Sr<sub>2</sub>FeCoO<sub>6</sub> (strontium iron cobalt oxide) (P4/mmm, no. 123) by LAK → magnetic moment 0.64 μB per atom; vs measured: SrFe0.5Co0.5O3 (alloy, Pm-3m): saturation moment per atom 0.604 μB
CoAg2Al5 (P-3m1) by MS2 → density of states within about 0.2 eV of the Fermi level 0.388 states/eV per atom, spin polarisation near the Fermi level -16.06 %, largest spin moment on one atom 1.119 μB
TaZn2 (Cmmm) by PET-OMat-S (machine-learned potential) → formation energy -0.05 eV per atom
In<sub>6</sub>GaAlN<sub>8</sub> (indium gallium aluminum nitride) (P3m1, no. 156), ε = -4.5% along [0001], all other strain components zero by GGA-PBEsol → uniaxial stress, positive in tension -12.00 GPa
Mg<sub>2</sub>PtPd intermetallic (Fm-3m, no. 225), ε_[111] = +0.5%, uniaxial by SevenNet-l3i5 (machine-learned potential) → energy relative to the unstrained cell 0.139 meV/atom, uniaxial stress, positive in tension 0.547 GPa
MgCdS<sub>2</sub> (magnesium cadmium sulfide) (R3m, no. 160), -3% equibiaxial strain in (10-10) by GGA-PBEsol → energy relative to the unstrained cell 11.02 meV/atom, mean in-plane stress, positive in tension -2.381 GPa
MgGeO2 (P4/nmm) by vdW-DF-cx → formation energy -1.74 eV per atom
C1 Ge3 Si3 Sn1 (Cm, no. 8), ε_[100] = +2%, uniaxial by PET-OMAD-S+D3(BJ) (machine-learned potential) → volume 18.9 Å³ per atom
InAlSb<sub>2</sub> (indium aluminum antimonide) (P-4m2, no. 115) by GGA-PBEsol → volume 31.8 Å³ per atom
PtCu<sub>2</sub>Al intermetallic (Cmmm, no. 65) by GGA-PBE → formation energy -0.32 eV per atom
HfWTi<sub>2</sub>C<sub>4</sub> (hafnium tungsten titanium carbide) (C2/m, no. 12), under +5.4% shear between [100] and [010] by GGA-PBE → calculated band gap 0.00 eV
NaLaHf<sub>2</sub>O<sub>6</sub> (sodium lanthanum hafnium oxide) (I-42m, no. 121) by r²SCAN → calculated smallest direct gap 4.621 eV